Simulation summary

Compound & Symmetry & System & Functional & Remark & Result & experiment \\
\hline
4H-Ag & P63/mmc & - & GGA-PBE & - & Fermi-level density of states 0.262 states/eV per atom & - \\
half-Heusler BiFeNb & F-43m, cubic & - & GW (G0W0@LDA) & - & calculated band gap 0.29 eV & - \\
MgGeO3 & R32 & - & GGA-PBE & - & bulk modulus K 171 GPa & MgGeO3 (ilmenite structure, R-3): bulk modulus 187 GPa (isothermal, pressure derivative assumed 4, static compression) \\
Ti₂CuAl intermetallic & Cmmm, orthorhombic & - & GGA-PBEsol & - & atomic volume 14.8 Å³ per atom & - \\
K2NiAlF7 & Imma & - & PBE+U & - & cell length a 7.489 Å; lattice constant b 10.40 Å; lattice constant c 7.894 Å & - \\
Fe₉PtSn₂ intermetallic & Cmmm, orthorhombic & - & GGA-PBEsol & - & average DOS within approximately ±0.4 eV of the Fermi level 0.912 states/eV per atom; spin polarization P close to the Fermi level -35.26 %; largest atomic spin magnetic moment 2.350 Bohr magnetons & - \\
AlB2-type niobium diboride & P6/mmm, hexagonal & -2.4% (0001) biaxial strain & PET-OMAD-S (machine-learned potential) & - & lowest Γ-point phonon frequency excluding acoustic modes (imaginary reported as negative) 402.0 cm^-1 & - \\
H₂Li₂OS & Pm, monoclinic & - & GGA-PBE & doubtful & direction-averaged hole mass mh (harmonic mean) 0.807 m_e & - \\
Al₂NP & R3m, rhombohedral & +0.5% [1-100] uniaxial strain & PET-OMAD-S (machine-learned potential) & - & atomic volume 15.0 Å³ per atom & - \\
RuO2 & P42/mnm & at 3 GPa & GFN1-xTB (tight binding) & - & atomic volume 10.4 Å³ per atom & RuO2 (P42/mnm) at ambient pressure: volume 10.45 Å³/atom (diffraction) \\
ScCu3In2O6 & C2/m & - & GGA-PBEsol & doubtful & direction-averaged hole mass mh (harmonic mean) 3.625 m_e & - \\
C₅Si₄Ti₂ & R-3m, rhombohedral & - & rVV10 & - & density ρ 3.672 g/cc; ⟨dNN⟩ 1.959 Å; cell length a 3.065 Å; lattice constant c 44.71 Å; average distance from the Ti site to its 6 nearest neighbors 2.260 Å & - \\
tin germanide SnGe & R3m, rhombohedral & +2% (0001) biaxial strain & GGA-PBEsol & - & average DOS within approximately ±0.2 eV of the Fermi level 0.175 states/eV per atom; mean in-plane stress (negative in compression) 1.797 GPa & - \\
ZrC (zirconium carbide) & F-43m, cubic & at the lattice parameters of SnC & DFT-LDA & - & calculated Eg (direct) 0.468 eV & - \\
CoCuGa3 & P3m1 & - & DFT-LDA & - & average DOS within approximately ±0.2 eV of the Fermi level 0.294 states/eV per atom & - \\
CoPtNi2 & R-3m & - & PET-OMat-S (machine-learned potential) & - & arithmetic mean of the Voigt and Reuss shear moduli 97.69 GPa; aggregate Young's modulus Y (VRH) 253.9 GPa; stiffness matrix element C11 382.9 GPa; stiffness matrix element C12 151.4 GPa; stiffness matrix element C13 119.5 GPa; stiffness matrix element C33 360.2 GPa & - \\
Al₃As₂P & I-4m2, tetragonal & at the lattice parameters of Ga₃PAs₂ & GFN1-xTB (tight binding) & - & arithmetic mean of the Voigt and Reuss shear moduli 26.48 GPa; aggregate Young's modulus Y (VRH) 65.36 GPa; stiffness matrix element C11 80.86 GPa; stiffness matrix element C12 14.42 GPa; stiffness matrix element C13 27.76 GPa; stiffness matrix element C33 67.22 GPa & - \\
NbS₅Se₃W₃ & Pm, monoclinic & +2.25% (001) biaxial strain & GFN1-xTB (tight binding) & - & average DOS within approximately ±0.4 eV of the Fermi level 0.364 states/eV per atom & - \\
SSeSn₂ & - & 2D sheet & GGA-PBEsol & - & CBM depth below vacuum 3.41 eV & - \\
titanium vanadium oxide TiVO₄ & C2/c, monoclinic & - & r²SCAN & - & average DOS within approximately ±0.4 eV of the Fermi level 0.306 states/eV per atom; spin polarization P close to the Fermi level 99.35 %; largest atomic spin magnetic moment 0.986 Bohr magnetons & - \\
As₂CGeSe₅ & P3m1, trigonal & - & DFT-LDA & doubtful: it includes the strain energy of another functional's geometry & formation enthalpy 0.41 eV/atom & - \\
Al₃AsGaP₃ & R3m, rhombohedral & uniaxial ε_[0001] = +2.4%, ε⊥ = 0 & DFT-LDA & - & direction-averaged hole mass mh (harmonic mean) 0.286 m_e; energy difference ΔE with respect to the unstrained lattice 5.942 meV/atom; uniaxial tensile stress (negative in compression) 3.874 GPa & - \\
tungsten molybdenum oxide W₃MoO₁₂ & I4mm, tetragonal & +2.4% (001) biaxial strain & r2SCAN+rVV10 & doubtful & direction-averaged hole mass mh (harmonic mean) 1.741 m_e & - \\
Nb₂S₃Se & P3m1, trigonal & P3m1 ordering, 20% unlike pairs & GFN1-xTB (tight binding) & - & average DOS within approximately ±0.4 eV of the Fermi level 1.020 states/eV per atom & - \\